Al₃Rh₂Fe in P4/mmm
functional: MACE-MPA-0 (machine-learned potential)
compression modulus: 193 GPa

AlNb₃N in Cmcm, lattice parameters set to Nb₃GaN values
functional: PBEsol
compression modulus: 221 GPa

Ta3Ag in Cmmm, at 8 GPa
functional: PET-OMat-S (machine-learned potential)
compression modulus: 198 GPa

YSeS in Cm
functional: PBEsol
compression modulus: 69 GPa

double perovskite PtZnLa₂O₆
functional: PBEsol
compression modulus: 166 GPa

Mo₃W₅ in P4/mmm
functional: SevenNet-l3i5 (machine-learned potential)
compression modulus: 303 GPa

MnCN₂ in P6₃/mmc
functional: PBEsol
remark: not the ground state
compression modulus: 84 GPa

Li₂NaKRb₄Te₄ in I4̄2m, lattice parameters set to Rb₄NaAgLi₂Te₄ values
functional: PBEsol
compression modulus: 26 GPa

LiRhNiGa in F-43m
functional: LDA
compression modulus: 171 GPa

Co2TaAl in P4/mmm
functional: r2SCAN
compression modulus: 218 GPa

Y2CuAl in P4/mmm
functional: PET-OMat-S (machine-learned potential)
compression modulus: 64 GPa

TaB in Fm3̄m, lattice parameters set to TaC values
functional: PET-OMAD-S (machine-learned potential)
compression modulus: 332 GPa
observed: unstrained TaB (Cmcm): bulk modulus = 302 GPa (compression measurement)

K2HgTiSe4 in I-42m
functional: MACE-MPA-0+D3(BJ) (machine-learned potential)
compression modulus: 25 GPa

NbTaLa₂O₈ in C2
functional: SevenNet-l3i5 (machine-learned potential)
compression modulus: 110 GPa

Zn₄Sn₂SSe₅ in Cm
functional: PET-MAD-S 1.6 (machine-learned potential)
compression modulus: 41 GPa

Bi₂Cu₂O₂SSe in P4mm
functional: MACE-MPA-0+D3(BJ) (machine-learned potential)
compression modulus: 92 GPa